First-principles data

When CdHg₂In₃Sb₃Se₃ (Cm) is calculated with DFT-PBEsol (remark: without LO-TO splitting), the highest phonon wavenumber at q = 0 (without LO–TO splitting) is 196 1/cm.
We ran AM05 on zincblende BN (remark: without LO-TO splitting) and found that its highest phonon wavenumber at q = 0 (without LO–TO splitting) is 1052 1/cm. Experimentally, BN (F-43m) has a highest zone-centre phonon of 1054 cm⁻¹.
When TaNi₅ (P6̄2m) (same cell size and shape as VNi₅) is calculated with hybrid DFT (HSE06) (remark: without LO-TO splitting), the highest phonon wavenumber at q = 0 (without LO–TO splitting) is 334 1/cm.
We ran hybrid DFT (HSE06) on LaCo2In2B (P4/mmm) (remark: doubtful; without LO-TO splitting) and found that its highest phonon wavenumber at q = 0 (without LO–TO splitting) is 435 1/cm.